Computed values

## Cd2Zn2S3Se in P3m1, neutral S-on-Se antisite, 32-atom cell
vdW-DF-cx results
calculated largest Eg near the Fermi energy: 1.103 eV
calculated highest occupied to lowest unoccupied eigenvalue gap: 1.103 eV

## Sc₃In₂N₅ (110) surface in C2/m, 9.1-Å-thick slab
DFT-PBEsol results
CBM depth below vacuum: 3.29 eV

## NiPS₃ in C2/m, neutral S(Ni) defect, 30 atoms per supercell
DFT (LDA) results
remark: doubtful: the moment doesn't fit the electron count, so bands are partly filled on this k-mesh
net μ_spin per cell: 1.65 Bohr magnetons
maximum atom-resolved spin moment: 0.919 Bohr magnetons

## ScAlO3 in R3c, (11-20) surface, 5.1 Å film
DFT-PBE results
average nearest-neighbour interatomic distance: 1.875 Å
z_max − z_min of the slab's atomic positions: 4.261 Å
min. internuclear distance: 1.785 Å

## EuPtGa₃ in Fmm2
PBEsol+U results
calculated Eg: 0.00 eV

## MoWGe2Si2 in I41md
r2SCAN+SOC results
remark: doubtful: it includes the strain energy of another functional's geometry
energy of mixing ΔE_mix (reference states: WGeSi and MoGeSi, both in space group I4mm): -1.922 meV/atom

## TaTe₂ in P6₃/mmc, 2D sheet, 5L
PBE+D3(BJ) results
average nearest-neighbour interatomic distance: 2.783 Å
thickness between the outermost atoms: 30.10 Å
mean interlayer distance: 6.599 Å

## columbite TiO₂
DFT-PBE results
calculated Eg: 2.58 eV
expt.: TiO2 (Pbcn): band gap = 3.18 eV (powder, nanostructure, valence-loss EELS and UV-VIS diffuse reflectance)

## SnGeN2 in Ima2, (010) surface, 11.5 Å film
PET-OMat-S (machine-learned potential) results
γ_surf: 0.97 J/m²

## WSe₂, neutral V(Se) defect in a sheet, 36 atoms per supercell
HSE03 results
remark: doubtful
CBM depth below vacuum: 3.84 eV

## wollastonite (CaSiO3) in P-1, In substituting for Si (site 2 of 3), 1 in 6
DFT-PBEsol results
net μ_spin per cell: 1 Bohr magnetons
maximum atom-resolved spin moment: 0.133 Bohr magnetons

## ZnCdO2 in P4/mmm, (110) surface, 4.6 Å film
DFT-r2SCAN results
γ_surf: 0.65 J/m²

## Ru₂Al₃ in I4/mmm, Zn(Al) defect (next to 9 Al and 5 Ru), 1 out of 15
DFT-PBEsol results
density of states within about 0.4 eV of the Fermi energy: 0.365 states/eV per atom

## Al₂GaAs₃ in Imm2
DFT-PBEsol results
remark: doubtful: it includes the strain energy of another functional's geometry
E_form: -0.39 eV per atom

## LiInTe2 in P4/mmm
DFT-PBEsol results
lattice parameter a: 4.225 Å
lattice parameter c: 5.881 Å

## HfSeTe in P3m1, 2D sheet, 3L
LDA+SOC results
remark: doubtful
electron work function: 5.10 eV

## InAl3N4 in Cm, (010) surface, 8.0 Å film
HSE03 results
CBM depth below vacuum: 3.50 eV

## BiSbS₃ in R3m, 2D sheet, 2L
HSE06@PBE results
remark: doubtful
CBM depth below vacuum: 5.01 eV

## TiHfCN (110) surface in P4/mmm, 4.4-Å-thick slab
DFT-PBE results
γ_surf: 1.60 J/m²

## TiGa₃N₄ in Pm3̄m, neutral V(N) defect (next to 4 Ga and 2 Ti), 32-atom host supercell, chemical potentials taken from the elemental phases
SevenNet-l3i5 (machine-learned potential) results
E_f: 1.81 eV

## GaAl5Sb4As2 in Pm
DFT-PBE results
E_form: -0.25 eV per atom

## TiTaSi₂ (100) surface in Immm, 3.5-Å-thick slab
DFT-PBEsol results
calculated Eg: 0.00 eV

## A15 Nb₃Au, Li(Au) defect, 1 out of 8
AM05 results
density of states within about 0.4 eV of the Fermi energy: 1.132 states/eV per atom

## Ga₃Al₂As₅ in R3m, Se(As) defect (site 1 of 5), 1 out of 20
DFT-PBEsol results
remark: doubtful
substitution energy E_sub: 0.30 eV